DFT results

| crystal | symmetry | system | theory | result | measured |
|---|---|---|---|---|---|
| 1T-TaS2 | P-3m1 | -1% uniaxial strain along [1-100] | PBE+D3(BJ) | V/N 18 Å³ per atom | unstrained TaS2 (Fmm2): volume = 35.06 Å³/atom (diffraction) |
| LaY intermetallic | #166 | - | r²SCAN | DOS near EF (about ±0.2 eV) 1.125 states/eV per atom; Fermi-surface average of vF 3.610 10⁵ m/s | - |
| Sc₂Se₂Te | - | 2D slab, +2.4% biaxial strain in its plane | r²SCAN | directionally averaged hole effective mass (harmonic mean) 0.220 mₑ; total energy per atom referenced to zero strain 10.37 meV/atom; average in-plane stress σ2D (+ tensile, − compressive) 2.398 N/m | - |
| TaWTe₄ (tantalum tungsten telluride) | #187 | - | rVV10 | V/N 27 Å³ per atom | - |